Q: What does GAM give for LiAg2TlSe2 in P-3m1, No. 164?
A: The atomic volume is 26.5 Å³/atom.

Q: What does GGA-PBEsol give for Co6PdFe in Pmm2, No. 25?
A: The atomic volume is 11.1 Å³/atom.

Measurements on HgTe (F-43m) at ambient pressure find a volume of 33.70 Å³/atom (diffraction).
Task: estimate the vdW-DF2 result for HgTe in P63/mmc (at 4 GPa).
Answer: atomic volume 35.9 Å³/atom

Q: What does HSE give for CuMn2InTe4 in I-42m, No. 121?
A: The atomic volume is 31.5 Å³/atom.

Q: What does PET-OMat-S (machine-learned potential) give for TiGe in Cmmm, No. 65?
A: The atomic volume is 16.2 Å³/atom.

Q: What does r²SCAN give for Al2PAs in R-3m, No. 166?
A: The atomic volume is 22.4 Å³/atom.

Task: estimate the PET-OMat-S (machine-learned potential) result for Al2In2SbTe3 in Imm2.
Answer: atomic volume 27.8 Å³/atom

Task: estimate the r2SCAN+SOC result for RuPd3Ir2Si3 in Amm2, No. 38.
Answer: atomic volume 14.1 Å³/atom

Task: estimate the HSE result for VRuCoPd in Pmmm, No. 47.
Answer: atomic volume 12.6 Å³/atom

When unstrained MgMoN2 (P63/mmc) is measured, the volume is 9.68 Å³/atom (298 K, diffraction).
Q: What does CHGNet 0.3.0+D3(BJ) (machine-learned potential) give for rocksaline MgMoN2 ([11-20] axis strained uniaxially by -0.5%)?
A: The atomic volume is 9.6 Å³/atom.

Task: estimate the GGA-PBEsol result for InAl4P4As in I-4, No. 82.
Answer: atomic volume 21.8 Å³/atom

Q: What does MACE-MPA-0 (machine-learned potential) give for BeZnO2 in I-42d, No. 122?
A: The atomic volume is 9.3 Å³/atom.

Task: estimate the r²SCAN result for Pb4SbAsBr2 in I-4m2.
Answer: atomic volume 32.9 Å³/atom

Q: What does r²SCAN give for Ti3SnO8 in Immm, No. 71?
A: The atomic volume is 10.8 Å³/atom.

As measured, IrGe (Pnma) has a volume of 15.37 Å³/atom (diffraction).
Task: estimate the r²SCAN result for IrGe in P213, No. 198.
Answer: atomic volume 14.6 Å³/atom

Q: What does DFT-LDA give for CuSiBiS in R3m, No. 160?
A: The atomic volume is 21.9 Å³/atom.

Q: What does GGA-PBEsol give for MoCu in Pmma, No. 51?
A: The atomic volume is 13.4 Å³/atom.

Task: estimate the SevenNet-l3i5 (machine-learned potential) result for CoFeAl in I4mm (remark: doubtful: it relaxed to a cell whose proportions differ from the given one's by over 8%).
Answer: atomic volume 12.1 Å³/atom

Task: estimate the GGA-PBEsol result for CsSe3 in P-1 (+0.8% uniaxial strain along [001]).
Answer: atomic volume 33.7 Å³/atom

Task: estimate the HSE result for BeHg3S4 in P-43m (at 2 GPa).
Answer: atomic volume 21.9 Å³/atom

Q: What does GGA-PBEsol give for Co4PdRu3 in P-6m2, No. 187 (remark: not the ground state)?
A: The atomic volume is 12.1 Å³/atom.

Q: What does GGA-PBEsol give for Ru2CuAl6 in C2/m, No. 12 (C2/m ordering)?
A: The atomic volume is 16.3 Å³/atom.

Task: estimate the GGA-PBEsol result for epsilon-Ni3N (biaxially strained by +1% in the (10-10) plane).
Answer: atomic volume 9.6 Å³/atom

Q: What does GGA-PBEsol give for YLu2Sc3Pd6 in Immm, No. 71 ([001] axis strained uniaxially by -1%)?
A: The atomic volume is 18.6 Å³/atom.

In experiments on C2H6O6 (P21/c) at ambient pressure, the volume is 9.11 Å³/atom (295 K, diffraction).
Q: What does rVV10 give for C2H6O6 in P21/c, No. 14 (pressurized to 1.5 GPa)?
A: The atomic volume is 7.8 Å³/atom.

Task: estimate the r2SCAN-L result for Nb3Cr in C2/m, No. 12.
Answer: atomic volume 16.5 Å³/atom

Task: estimate the HSE result for CoNiAl2 in P21/m.
Answer: atomic volume 12.0 Å³/atom

Task: estimate the r²SCAN result for CsCaSbCl6 in P312 (-0.5% biaxial strain in the (0001) plane).
Answer: atomic volume 36.6 Å³/atom

Task: estimate the GGA-PBEsol result for Sc3Ni2Al in P4/mmm, No. 123.
Answer: atomic volume 16.5 Å³/atom

Q: What does HSE06+D3 give for Sc2CI2 in P-3m1 (-1% biaxial strain in the (0001) plane)?
A: The atomic volume is 22.9 Å³/atom.

Q: What does r2SCAN+rVV10 give for Sb4S3 in R-3m, No. 166 (biaxially strained by +1% in the (0001) plane)?
A: The atomic volume is 26.5 Å³/atom.

Q: What does r²SCAN give for Fe3Ni2 in P4/mmm, No. 123 ([100] axis strained uniaxially by -0.8%)?
A: The atomic volume is 11.3 Å³/atom.